Formula, Space group, System, Method, Remark, Result, experiment
V2Pd3, I4/mmm, "(110) surface, 7.6 Å film", r2SCAN+D3(BJ)-ATM, "doubtful: the run may have ended in a false, metastable or unconverged electronic or spin state", work function 4.40 eV, -
CdAl4Sb4S, R3m, "(11-20) surface, 6.5 Å film", WC, doubtful: it includes the strain energy of another functional's geometry, specific surface energy 0.62 J/m², -
monoclinic IrAgBi₂O₈, P2/m, -, r2SCAN meta-GGA, -, lattice constant a 4.751 Å; unit cell dimension b 6.967 Å; cell length c 4.792 Å, -
hexagonal RhZn₂Al₆, P6̄2m, -, DFT (PBEsol), without LO-TO splitting, highest phonon wavenumber at q = 0 (without LO–TO splitting) 319 cm-1, -
CdZnSSe, Pmn21, "(100) surface, 6.1 Å film", r2SCAN meta-GGA, -, ionization potential 6.19 eV, -
rhombohedral Y₂TeS, R3m, "(112̄0) surface, t_film = 9.9 Å", r2SCAN meta-GGA, -, specific surface energy 1.03 J/m², -
monoclinic CuCd₂InSe₄, Cm, "neutral Cd-on-In antisite, 32-atom simulation cell, with respect to the elemental phases", PET-MAD-S 1.6 (machine-learned potential), -, E_form 0.27 eV, -
monoclinic Ca₂GaAl₂, C2/m, "neutral Ga-on-Al antisite (9-fold site), 30-atom simulation cell, with respect to the elemental phases", r2SCAN+SOC, -, E_form -0.60 eV, -
monoclinic K₂ThAu₂Te₄, C2/m, -, HSEsol, -, computed min. direct gap 1.413 eV, -
Hf2Pt3Se5Te5, Cm, "As substituting for Se (site 1 of 5), 1 in 10", r2SCAN+D3(BJ), -, substitution energy 0.14 eV, -
cubic Sc₂IrCo, Fm3̄m, "(110) surface, t_film = 4.4 Å", HSE06 hybrid DFT, doubtful: it includes the strain energy of another functional's geometry, specific surface energy 1.83 J/m², -
Ruddlesden-Popper Ba2ZrO4, I4/mmm, "(100) surface, 6.3 Å film", HSE06 hybrid DFT, -, ionization potential 4.38 eV, -
orthorhombic MgSnO₂, Ama2, "(100) surface, t_film = 14.5 Å", optB86b-vdW, -, ionization potential 4.62 eV, -
rhombohedral Fe₃Co₅, R3̄m, "Ga substituting for Co (next to 8 Co), 1/20 substitution", r2SCAN meta-GGA, -, lattice constant a 4.006 Å; cell length c 19.64 Å; mean dopant–neighbour distance over the 8 closest atoms 2.492 Å; relative change in mean atomic volume 0.732 %, -
tetragonal ThNCl (thorium nitride chloride), P4/nmm, -, HSE06 hybrid DFT, -, computed Eg 3.70 eV, band gap 3.79 eV (UV-vis diffuse reflectance)
monoclinic W₂S₃Te, C2/m, "freestanding sheet, 1-layer-thick film", r2SCAN-L, doubtful, ionization potential 5.83 eV, -
monoclinic Sb₂SeTe₂, C2/m, "freestanding sheet, 2 layers thick", r2SCAN+D3(BJ), -, cleavage energy Ecl 0.32 J/m², -
trigonal HgBi₂, P3̄m1, "(112̄0) surface, t_film = 9.0 Å", r2SCAN meta-GGA, -, electron affinity 3.62 eV, -
trigonal HfSnSe₄, P3̄m1, "vanadium substituting for Sn, 1/6 substitution", r2SCAN+D3(BJ), -, computed occupied-unoccupied gap 0.000 eV, -
monoclinic VPd₆Cu₂, C2/m, -, PBEsol+DMFT, -, maximum PM-phase persistent d-shell moment 1.111 μB; max. instantaneous d moment 2.149 μB; m*/m_band 1.547, -
Ge2Te3, P-31m, "sheet, 4 layers", rVV10, -, electronic density of states near the Fermi level (within about 0.2 eV) 0.488 states/eV per atom, -
RbCaSb, P4/nmm, "(100) surface, 10.7 Å film", DFT-LDA, -, computed min. direct gap 1.264 eV, -
tetragonal In₅S₈, I4̄m2, "Al substituting for In (4-fold site), 1/10 substitution", HISS, -, electronic density of states near the Fermi level (within about 0.4 eV) 0.563 states/eV per atom, -
tetragonal ZnTe (zinc telluride), P4₂/mnm, -, HSE06 hybrid DFT, -, lattice constant a 7.489 Å; cell length c 4.362 Å; mass density 5.240 g/cc; avg. NN distance rNN 2.640 Å; shortest interatomic distance 2.640 Å, "ZnTe (cubic, F-43m): density 5.636 g/cm³ (single crystal, 298 K)"